DFT results

Mo2N (I41/amd), -0.75% uniaxial strain along [100] | MACE-MPA-0 (machine-learned potential) | mean atomic volume 12 Å³/atom [measured: unstrained Mo2N (I41/amd): volume = 11.76 Å³/atom (diffraction)]
trigonal In$_2$CS (P3m1), biaxial ε$_∥$ = -1%, (0001) plane | r2SCAN+D3(BJ) | mean atomic volume 20 Å³/atom
MgMn5S3Se3 (P3m1), +3% biaxial strain in the (10-10) plane | DFT (PBE) | mean atomic volume 25 Å³/atom
orthorhombic ordered ZnS$_{0.4}$Se$_{0.2}$Te$_{0.4}$ (C222) | DFT-LDA | mean atomic volume 23 Å³/atom